Simulation summary

triclinic TlAsS2 (space group P-1, no. 2), spin-restricted by r2SCAN+rVV10 -> cell volume per atom 25.9 Å³ per atom [experiment: TlAsS2 (P21/c): volume = 25.61 Å³/atom (diffraction)]
RbSCN (space group Pmc21) by DFT-PBEsol -> cell volume per atom 23.1 Å³ per atom
tetragonal HgBeF4 (space group I4_1/amd, no. 141) by r2SCAN+rVV10 -> cell volume per atom 12.4 Å³ per atom
cubic La6Pb2CN (space group Fm-3m, no. 225) by DFT-r2SCAN -> cell volume per atom 27.9 Å³ per atom
tetragonal YNb2Os3 (space group P4/mmm, no. 123) by DFT-r2SCAN -> cell volume per atom 17.5 Å³ per atom
orthorhombic TlCaI3 (space group Pnma, no. 62) by r2SCAN+rVV10 -> cell volume per atom 39.5 Å³ per atom
Ta4Ni11 (space group C2/m) by DFT-PBE -> cell volume per atom 12.6 Å³ per atom
monoclinic YCBr (space group C2/m, no. 12) by r2SCAN+rVV10 -> cell volume per atom 21.4 Å³ per atom